| Formula | Symmetry | Case | Functional | Remark | Result | measured |
|---|---|---|---|---|---|---|
| Cu2MgSiSTe3 | Cm | I substitutional on Te (site 1 of 2), 1 in every 12 substituted | LDA | doubtful: it includes the strain energy of another functional's geometry | ΔE_sub 0.46 eV | - |
| Co3Ru4Mo | Cmm2 | neutral antisite Mo on the Co sublattice (site 2 of 2), 32-atom host supercell | r2SCAN | doubtful | total spin moment per cell 13.56 Bohr magnetons | - |
| Y3Sc4AlN8 | P2 | neutral Sc-on-Y antisite (site 3 of 3), 32-atom cell | r2SCAN | - | average outward movement of the atoms coordinating the defect site -0.058 Å; maximum host-atom displacement Δr_max 0.066 Å | - |
| ordered BiSbTe1.5Se1.5 | - | freestanding sheet | r2SCAN | - | average electron effective mass 0.13 m_0 | - |
| Ga6Au6Ni2Co | R3 | - | r2SCAN | - | average volume per atom 16.6 Å^3/atom | - |
| Hg3Se2Cl2 | I213 | P substituting for Se, 1 in 8 | r2SCAN | doubtful: it includes the strain energy of another functional's geometry | ΔE_sub 1.73 eV | - |
| ScSe2 | P-1 | freestanding sheet, 2 layers thick | r2SCAN+D3(BJ) | - | ionization energy 6.36 eV | - |
| TiSrO3 | Imma | N substitutional on O (5-fold site), N doping level: 4.17% | r2SCAN0 | - | theoretical highest occupied to lowest unoccupied eigenvalue gap 2.932 eV; total spin moment per cell 1 Bohr magnetons; maximum spin magnetic moment on a single atom 0.689 Bohr magnetons | - |
| WTaSe4 | P-6m2 | neutral antisite Se on the W sublattice, 24-atom host supercell, chemical potentials taken from the elemental phases | rev-vdW-DF2 | - | E_form 4.10 eV | - |
| eta-Fe5Si3 | - | - | HSE06 | - | electronic density of states near the Fermi level (within about 0.4 eV) 0.261 states/eV per atom; spin polarisation of the electronic states near the Fermi level -24.68 %; maximum spin magnetic moment on a single atom 2.639 Bohr magnetons | ordered moment 1.55 μB (Mn5Si3 type, for Fe, other of two inequivalent Fe sites) |
| gamma-Ni2SiO4 | - | C substitutional on Si, 1 in every 4 substituted | optPBE-vdW | - | total spin moment per cell 16 Bohr magnetons; maximum spin magnetic moment on a single atom 1.558 Bohr magnetons | - |
| Ni2LaSi2 | P4/nmm | neutral antisite Si on the Ni sublattice (4-fold site), 30-atom host supercell, chemical potentials taken from the elemental phases | rVV10 | doubtful: it includes the strain energy of another functional's geometry | E_form 0.40 eV | - |
| In2PdLa3Mg3 | P-62m | - | PBEsol | - | average volume per atom 26.2 Å^3/atom | - |
| Ga3Co2Ca | Cmcm | Cd substitutional on Ga (9-fold site), 1 in every 12 substituted | PBEsol | - | ΔE_sub 1.40 eV | - |
| ordered Al1.5Ga0.5Ge2O7 | P1 | - | r2SCAN | - | average volume per atom 11.6 Å^3/atom | - |
| chalcopyrite CuBS2 | - | Bi substitutional on Cu, 1 in every 8 substituted | HSE06 | doubtful: the moment doesn't fit the electron count, so bands are partly filled on this k-mesh | theoretical largest eigenvalue gap in the neighborhood of the Fermi level 0.692 eV; theoretical highest occupied to lowest unoccupied eigenvalue gap 0.000 eV; total spin moment per cell 1.5 Bohr magnetons; maximum spin magnetic moment on a single atom 0.394 Bohr magnetons | undoped CuBS2 (I-42d): band gap 3.61 eV (powder, UV-Vis diffuse reflectance) |
| NiIr | R-3m | Au substitutional on Ni, 1 in every 16 substituted | r2SCAN | - | ΔE_sub 0.95 eV | - |
| Ti4Mo3 | R-3m | (10-11) surface, 11.3 Å film | WC | - | theoretical band-gap energy 0.00 eV | - |
| GeTe | - | neutral Ge-on-Te antisite in a sheet, 36-atom cell, Ge-rich | SevenNet-0 (machine-learned potential) | - | E_form 0.61 eV | - |
| Ru5Mo2W | Fmm2 | neutral antisite W on the Ru sublattice (site 1 of 3), 32-atom host supercell, chemical potentials taken from the elemental phases | MACE-MPA-0 (machine-learned potential) | - | E_form 0.50 eV | - |
| Ru6YP4 | P-6m2 | neutral antisite P on the Ru sublattice (11-fold site), 33-atom host supercell, chemical potentials taken from the elemental phases | MACE-MPA-0 (machine-learned potential) | - | E_form 2.01 eV | - |
| Mn2SCl2 | C2/m | neutral Mn-site vacancy, 30-atom host supercell | r2SCAN | - | total spin moment per cell 3 Bohr magnetons; maximum spin magnetic moment on a single atom 4.468 Bohr magnetons | - |
| YBa2S3 | - | (10-10)-cut slab, ~14 Å thick, indexed on the ordered crystal's axes | BLYP | - | electronic density of states near the Fermi level (within about 0.2 eV) 0.310 states/eV per atom | - |
| RbK2NbO4 | I-42m | (100) surface, 11.8 Å film | r2SCAN | - | theoretical direct band gap 3.668 eV | - |